Simulation summary

When full-Heusler Pd₂MnSb is calculated with DFT-r2SCAN, the maximum local magnetic moment is 4.26 μ_B, the saturation magnetization is 0.78 T, the magnitude of the spin polarisation P at the Fermi energy is 8 % and the FM stabilisation energy against the most favourable competing order is 24 meV per magnetic atom. Experiment gives it an ordered moment of 4.4 μB (for Mn, magnetic and neutron diffraction study) and a saturation moment per atom of 1.1 μB (powder).